compound, space group, system, method, remark, result, measured
tetragonal Mg7ZnO8, P4/mmm, -, r2SCAN meta-GGA, -, magnetic moment 0.00 μB/atom, -
monoclinic MnFeSi2, P21, -, r2SCAN meta-GGA, -, largest atomic moment 2.11 μB, -
chalcopyrite ZnGeAs2, -, temperature: 300, r2SCAN+rVV10, -, lattice thermal conductivity along c at 300 K by the Boltzmann equation in r2SCAN 21.20 W/(m K), thermal conductivity = 11 W/(m K) (300 K)
tetragonal Y2CoAl8, P4/mmm, -, r2SCAN meta-GGA, -, computed band gap 0.00 eV, -
monoclinic Zn2HfSnN4, Pc, -, r2SCAN meta-GGA, -, magnetic moment 0.00 μB/atom, -
rhombohedral Sc4AsSe3, R-3m, -, r2SCAN meta-GGA, -, shear modulus 55 GPa; Young's modulus 136 GPa, -
LaSn3As4, R-3m, -, r2SCAN meta-GGA, -, density 6.48 g/cm³; energy above competing phases 113 meV/atom; cohesive energy 3.53 eV/atom; states at Fermi level 0.61 per eV per atom, -
cubic Ti2TaW, F-43m, -, r2SCAN meta-GGA, -, largest atomic moment 0.98 μB; magnetisation 0.35 T; size of the spin polarisation at Fermi level 30 %; lead of parallel spins over the best other order 60 meV per magnetic atom, -
RbAlO2, Pbca, -, r2SCAN meta-GGA, -, magnetic moment 0.00 μB/atom, -
Rb2ZnAlAs2Br, Cmme, -, r2SCAN meta-GGA, -, lattice thermal conductivity along a at 300 K by the Boltzmann equation in r2SCAN 1.58 W/(m K); lattice thermal conductivity along b at 300 K by the Boltzmann equation in r2SCAN 0.50 W/(m K); lattice thermal conductivity along c at 300 K by the Boltzmann equation in r2SCAN 1.37 W/(m K); free path beyond which half of the heat is carried at 300 K by the Boltzmann equation in r2SCAN 5.5 nm; mean lattice thermal conductivity with one isotope of each element at 300 K by the Boltzmann equation in r2SCAN 1.16 W/(m K); share of the heat-carrying phonons' scattering that is by four-phonon collisions in r2SCAN at 300 K 21 %, -
orthorhombic RbTaTeO6, Imma, -, DD-r2SCANH with spin-orbit coupling, -, computed band gap 5.48 eV, -
Cs3Cu5O4, P21, -, Boltzmann equation in r2SCAN+U, -, "share of the lattice thermal conductivity that is tunnelling between modes at 300 K by the Boltzmann equation in r2SCAN+U 39.79 %; ratio of the best direction's lattice thermal conductivity to the worst's at 300 K by the Boltzmann equation in r2SCAN+U 1.57; lattice thermal conductivity in its worst direction at 300 K by the Boltzmann equation in r2SCAN+U 0.34 W/(m K); mean width of the phonons, as a share of their frequency, at 300 K by the Boltzmann equation in r2SCAN+U 4.53 %; mean lattice thermal conductivity in r2SCAN+U at 300 K 0.45 W/(m K)", -
zinc-blende BeTe, -, -, HSE06 hybrid DFT, -, formation energy -0.50 eV/atom, -
hexagonal TaSi2N4, P63/mmc, -, r2SCAN meta-GGA, -, largest atomic moment 0.28 μB; magnetisation 0.00 T; lead of parallel spins over the best other order -47 meV per magnetic atom, -
pyrite-type CdO2, -, -, DFT (PBEsol), -, density 6.45 g/cm³; energy above competing phases 183 meV/atom, -
tolovkite (IrSbS), -, (110) face, r2SCAN meta-GGA, -, surface energy 1.62 J/m2, -
GeN2S2O8F6, C2/m, -, HSE06 hybrid DFT, -, computed band gap 3.37 eV, -
trigonal CaHf2CoNiBi3, P3m1, temperature: 300, "Boltzmann equation in PET-MAD, on a structure that the potential relaxed and DFT didn't", -, share of the lattice thermal conductivity that is tunnelling between modes at 300 K by the Boltzmann equation in a learned potential 2.00 %; share of the heat-carrying phonons' scattering that is by four-phonon collisions at 300 K by the Boltzmann equation in a learned potential 6.0 %; free path beyond which half of the heat is carried at 300 K by the Boltzmann equation in a learned potential 46.6 nm; lattice thermal conductivity along a at 300 K by the Boltzmann equation in a learned potential 4.86 W/(m K); lattice thermal conductivity along b at 300 K by the Boltzmann equation in a learned potential 4.86 W/(m K); lattice thermal conductivity along c at 300 K by the Boltzmann equation in a learned potential 2.79 W/(m K), -
tetragonal PtS, P42/m, -, HSE06 hybrid DFT, -, formation energy -0.57 eV/atom, "PtS (cooperite, P42/mmc): formation enthalpy = -81.6 kJ/mol"
tetragonal MgHgSi2P4, I-4, -, HSE06 hybrid DFT, -, computed least direct gap 2.21 eV; computed band gap with spin-orbit coupling 2.19 eV; density 4.02 g/cm³; energy above competing phases -5 meV/atom, -
SrYZr2N4, R-3m, spin-orbit: if heavy, r2SCAN meta-GGA, -, "resistivity at 300 K of a square wire 8 nm wide in r2SCAN, with any correction for spin-orbit coupling 43.3 μΩ cm", -
monoclinic CoGaO3, C2/m, -, HSE06 hybrid DFT, -, computed band gap 3.51 eV, -
rhombohedral BaHfS3, R-3, -, HSE06 hybrid DFT, -, computed least direct gap 3.58 eV, -
Sr5As4, Cmce, temperature: 300, "PET-OMAD, anharmonic (SCPH), on a structure that the potential relaxed and DFT didn't", -, "lowest static frequency in the superlattice at 300 K by SCPH in a learned potential 8 cm⁻¹; static frequency of the softest mode that doubles the cell at 300 K by SCPH in a learned potential 8 cm⁻¹; static frequency of the lowest optical mode at Γ, if it's polar, at 300 K by SCPH in a learned potential 44 cm⁻¹; anharmonicity σ, with zero-point motion, at 300 K by SCPH in a learned potential 0.24; vibrational free energy at 300 K by SCPH in a learned potential -50.8 meV per atom; temperature from which it is stable by SCPH in a learned potential 0.0 K", -
Ca2ZrTiO6, P21/c, -, r2SCAN meta-GGA, -, volume 12.0 Å³/atom, -
CrMo8O27, Ama2, -, r2SCAN+U, -, density 4.46 g/cm³; energy above competing phases 56 meV/atom, -
hexagonal ThAsH, P-6m2, -, r2SCAN meta-GGA, -, volume 19.0 Å³/atom, -
cubic HfRhBi, F-43m, -, "r2SCAN+rVV10 with the gap of HSE06, with independent particles", -, film's extinction coefficient k at 365 nm 2.63; film's refractive index n at 365 nm 4.11, -
tetragonal HfTaSi, P4/mbm, -, r2SCAN meta-GGA, -, bulk modulus 182 GPa, -
cubic Li3Ti4Ir4CuSi4, P-43m, "temperature: 900, bands: hse06, carriers: holes, doping: 19", r2SCAN's bands fitted to HSE06's (with spin-orbit coupling), -, "band gap of the bands used, in HSE06 with spin-orbit coupling 1.29 eV", -
trigonal Bi7Te10I, P3m1, -, HSE06 hybrid DFT, without spin-orbit coupling, computed band gap 0.88 eV, -
chalcopyrite-type ZnGeP2 (110), -, -, r2SCAN meta-GGA, -, surface energy 0.89 J/m2, -